Simulation summary

Within DFT (PBEsol), HfPtSi in F-43m is found to have an elastic modulus C44 of 86.64 GPa. Fe2Pt3Ni3 in P4mm (+1.5% biaxial strain in the (001) plane) was studied in DFT (PBEsol), where its density of states N(E) averaged over approximately EF ± 0.2 eV equals 0.941 states/eV per atom, its spin polarisation of the electronic states near the Fermi level equals -53.80 %, its largest atomic spin magnetic moment equals 3.051 μ_B, its total energy per atom referenced to zero strain equals 4.781 meV atom⁻¹ and its average in-plane stress (σxx + σyy)/2 (tensile > 0) equals 3.940 GPa. CdZnS2 in P63mc (+2% biaxial strain in the (10-10) plane) was studied in DFT (PBEsol), where its frequency of the lowest Γ-point optical mode (negative values denote imaginary frequencies) equals 36.43 1/cm. Within DFT (PBEsol), L12 ScPd3 in Pm-3m is found to have a mean atomic volume of 15 Å3/atom. Experimentally, it has a volume of 15.50 Å³/atom (diffraction). fluorite-type PtGa2 was studied in DFT (PBEsol), where its mean atomic volume equals 17 Å3/atom. In the lab, PtGa2 (Fm-3m) shows a volume of 17.21 Å³/atom (diffraction). Pb5STe4 in I4/mmm (uniaxially strained by +3% along [100]) was studied in PET-OMAD-S (machine-learned potential), where its total energy per atom referenced to zero strain equals 2.903 meV atom⁻¹ and its σ (uniaxial, tension positive) equals 0.973 GPa. Within PET-MAD-S 1.6 (machine-learned potential), HfRuC in P-62m is found to have a G_Hill of 136.0 GPa, an E_Hill of 344.2 GPa, an elastic modulus C11 of 434.5 GPa, an elastic modulus C12 of 161.2 GPa, an elastic modulus C13 of 150.2 GPa and an elastic modulus C33 of 414.1 GPa. Within AM05, NbMo in Cmmm is found to have a density of states N(E) averaged over approximately EF ± 0.2 eV of 0.633 states/eV per atom and an average electron speed at the Fermi level of 7.548 10⁵ m/s.